AuCuSn2 (space group P-3m1), (10-10) surface, 14.7 Å film by optB88-vdW (remark: doubtful: it includes the strain energy of another functional's geometry) → surface energy per unit area 0.93 J m⁻²
InS (space group C2/m), 2D sheet, 3-layer slab by HSE06@PBE → theoretical direct gap E_g,dir 2.556 eV; vs experiment: bulk InS (Pnnm): smallest direct gap = 2.45 eV (single crystal, 290 K, electroreflectance)
Na2Ta2S5O (space group I4/mmm) by DFT-LDA → heat of formation -1.27 eV per atom
Ti₃ZrHf₂N₆ (space group P2/m) by DFT (PBE) → unit cell dimension a 5.420 Å, cell length b 3.131 Å, c 7.675 Å, ∠(a, c) of the conventional cell 90.20 degrees